Task: estimate the DFT-PBE result for BaPbZrNbO6 in P4_2/mmc, #131 (remark: doubtful: it includes the strain energy of another functional's geometry).
Answer: E_f -2.60 eV per atom

Task: estimate the DFT-PBEsol result for lithium indium selenide in P3m1, #156.
Answer: mean atomic volume 25.7 Å^3/atom

Q: What does DFT-PBEsol give for NiCu3 in R-3m, #166 (+2% biaxial strain parallel to (0001))?
A: The cell length a is 2.545 Å, the c-axis length is 24.22 Å, the density is 9.140 g/cm^3, the nearest-neighbor distance averaged over all atoms is 2.486 Å, the d_min(Ni–first shell) is 2.476 Å and the longest Ni–X distance (X = first-shell neighbor) is 2.545 Å.

Q: What does hybrid DFT (HSE06) give for HfTi3O8 in C222, #21 (-3% biaxial strain parallel to (001))?
A: The calculated energy gap is 3.63 eV.

Q: What does DFT-PBEsol give for SrBiNO2 in I4/mcm, #140 (under 5 GPa pressure)?
A: The volumetric change is -4.139 %.

Task: estimate the PBE+D3 result for InGa2AlSb4 in Pm, #6.
Answer: E_f -0.15 eV per atom

Task: estimate the optB88-vdW result for Fe2CoPtNi4 in Pmm2, #25 (remark: doubtful: it includes the strain energy of another functional's geometry).
Answer: E_f -0.09 eV per atom

Task: estimate the DFT-PBEsol result for TbCuIn in P-62m, #189.
Answer: mean density of states in a window of roughly ±0.2 eV centred on E_F 2.826 states/eV per atom, near-E_F spin polarization -83.51 % and highest spin moment of any atom 5.897 μB

Task: estimate the vdW-DF-C09 result for ZrCo2Sn in Fm-3m (on the lattice of TiCo2Sn) (remark: doubtful: the smearing may have much effect on the result).
Answer: total magnetic moment per atom 0.37 μ_B/atom
When unstrained ZrCo2Sn (Fm-3m) is measured, the saturation moment per atom is 0.45 μB (polycrystal, SQUID magnetometry).

Q: What does DFT-PBE give for PtNi3Ge2Si2 in Pm, #6 (remark: doubtful: it includes the strain energy of another functional's geometry)?
A: The E_f is -0.41 eV per atom.

Q: What does DFT-PBE give for a freestanding sheet of gold monobromide (in-plane ε_xx = ε_yy = +1%)?
A: The ionisation energy is 5.41 eV.

Task: estimate the PET-MAD-S 1.6 (machine-learned potential) result for Ga3SbAs2 in P3m1, #156.
Answer: polycrystalline shear modulus in the Voigt-Reuss-Hill approximation 36.58 GPa, E_VRH 90.74 GPa, single-crystal elastic constant C11 111.4 GPa, single-crystal elastic constant C12 33.61 GPa, single-crystal elastic constant C13 27.63 GPa and single-crystal elastic constant C33 123.9 GPa